{"compound": "Li2BaSnSTeSe2", "space_group": "Cm", "method": "TASK", "directional harmonic mean hole mass ⟨1/mh*⟩⁻¹ [m0]": 0.923}
{"compound": "BaCuO2", "space_group": "Cmmm", "system": "under uniaxial strain of +1.6% in the [010] direction, other dimensions fixed", "method": "DFT (r2SCAN)", "average nearest-neighbour interatomic distance [Å]": 2.161, "min. Ba–1NN distance [Å]": 2.694, "longest Ba–X distance (X = first-shell neighbor) [Å]": 2.897}
{"compound": "Be2NiPdO6", "space_group": "R3", "method": "DFT (r2SCAN)", "V/N [Å³/atom]": 9}
{"compound": "MnNi2Al", "space_group": "Cmmm", "system": "with the lattice vectors of MnPt2Al", "method": "EV93", "magnetic moment per atom [Bohr magnetons per atom]": 1.1}
{"compound": "ordered Hf0.75Zr0.25Fe", "space_group": "P4/mmm", "method": "PET-OMat-S (machine-learned potential)", "elastic stiffness constant C44 [GPa]": 61.48, "ν_VRH": 0.294, "longitudinal wave velocity of the polycrystalline aggregate [km/s]": 4.872, "vt (polycrystal) [km/s]": 2.633, "Debye temperature from elastic wave velocities [K]": 350.9}
{"compound": "CMn2", "space_group": "P-3m1", "method": "hybrid DFT (HSE06)", "calculated Eg [eV]": 0.0}
{"compound": "scheelite-type CaMoO4", "system": "(001) in-plane biaxial strain of +1%", "method": "DFT (PBEsol)", "remark": "without LO-TO splitting", "highest optical phonon frequency at Γ [cm^-1]": 870, "measured": "unstrained CaMoO4 (I41/a): highest zone-centre phonon 879 cm⁻¹ (spontaneous Raman)"}
{"compound": "VIr4Co3", "space_group": "I4/mmm", "method": "DFT (PBEsol)", "magnetic moment per atom [Bohr magnetons per atom]": 0.2}
{"compound": "MgScInSiO6", "space_group": "R3", "method": "DFT (PBEsol)", "remark": "doubtful", "directional harmonic mean hole mass ⟨1/mh*⟩⁻¹ [m0]": 2.824}
{"compound": "Ag2Cu4Al", "space_group": "Imm2", "method": "DFT (r2SCAN)", "DOS within ~0.2 eV of EF [states/eV per atom]": 0.270}
{"compound": "Pb7SnS6Se2", "space_group": "C2/m", "system": "(100) in-plane biaxial strain of -1.5%", "method": "PET-OMAD-S (machine-learned potential)", "V/N [Å³/atom]": 26}
{"compound": "C5H4N2O2", "space_group": "P2_1/m", "system": "-2% [010] uniaxial strain", "method": "rVV10", "V/N [Å³/atom]": 9, "measured": "unstrained C5H4N2O2 (P21/m): volume 10.17 Å³/atom (293 K, diffraction)"}